CaPtF6 (R-3): theory against experiment

Lattice constant c
- expt.: 14.78 Å (LiSbF6 type, powder)
- calculated, r2SCAN: 14.87 Å
- calculated, PBE: 14.72 Å

Volume
- expt.: 14.64 Å³/atom (diffraction)
- calculated, PBE: 16.32 Å³/atom
- calculated, r²SCAN+U: 14.64 Å³/atom
- calculated, r²SCAN+rVV10: 13.92 Å³/atom
- calculated, PW91: 16.15 Å³/atom
- calculated, optB86b-vdW: 14.31 Å³/atom
- calculated, r2SCAN: 14.64 Å³/atom
- calculated, PET-OMAD-S (machine-learned potential): 15.3 Å³/atom
- calculated, r²SCAN0: 14.92 Å³/atom

Density
- expt.: 4.86 g/cm³ (LiSbF6 type, powder)
- calculated, r²SCAN+rVV10: 5.21 g/cm³
- calculated, r²SCAN0: 4.86 g/cm³
- calculated, r2SCAN: 4.95 g/cm³
- calculated, r²SCAN+U: 4.95 g/cm³
- calculated, optB86b-vdW: 5.06 g/cm³
- calculated, PBE: 4.41 g/cm³